Simulation summary

Crystal; Space group; System; Functional; Remark; Calculated band-gap energy [eV]; experiment
lead tin selenide (Pb₂SnSe₄); Ama2, #40; at the lattice parameters of Pb₂SnS₄; PBE0@PBE; -; 2.2; -
ordered Sn₀.₅Si₀.₅O₂; P2₁, #4; -; revPBE; -; 3.1; -
lanthanum lutetium oxide (LaLuO₃); P2₁/m, #11; -; PW91; -; 3.9; LaLuO3 (perovskite, Pnma): optical gap = 5.6 eV
ordered Zr₀.₅Ti₀.₅O₂; C2/m, #12; uniaxially strained by +2.4% along [010], zero transverse strain; DFT-PBE; -; 3.3; unstrained Zr0.5Ti0.5O2 (alloy, Pbcn): band gap = 3.65 eV (diffuse reflectance at room temperature)
rock-salt SnTe; Fm-3m; at 2 GPa; DFT (LDA); -; 0.0; SnTe (NaCl type, Fm-3m) at ambient pressure: band gap = 0.18 eV (at L)
cesium manganese telluride (Cs₂MnTe₂); Ibam, #72; -4.5% uniaxial strain parallel to [010]; hybrid DFT (HSE06); -; 2.7; -
hafnium selenide (HfSe₂); -; free-standing 2D crystal, at the lattice parameters of HfS₂; DFT-PBEsol; doubtful: the gap is so narrow that the bands may be crossed or inverted; 0.1; -
HfTi7N8; P2/m; -1.5% biaxial strain in the (100) plane, other dimensions held; DFT-PBEsol; -; 0.0; -
orthorhombic tridymite (SiO₂); C222₁, #20; uniaxially strained by +1.5% along [100], zero transverse strain; mBJ; -; 8.7; unstrained SiO2 (amorphous, fused silica): band gap = 8.9 eV
TaPtS2Se2; P-3m1; -0.5% biaxial strain in the (0001) plane; MS2; -; 0.0; -
cerium lanthanum telluride (CeLaTe₆); -; free-standing 2D crystal; hybrid DFT (HSE06); -; 0.0; -
SnSSe; C2/m, #12; +2% uniaxial strain parallel to [010]; DFT (r2SCAN); -; 0.8; SnSSe (alloy, P-3m1): band gap = 1.59 eV (nanostructure, diffuse reflectance)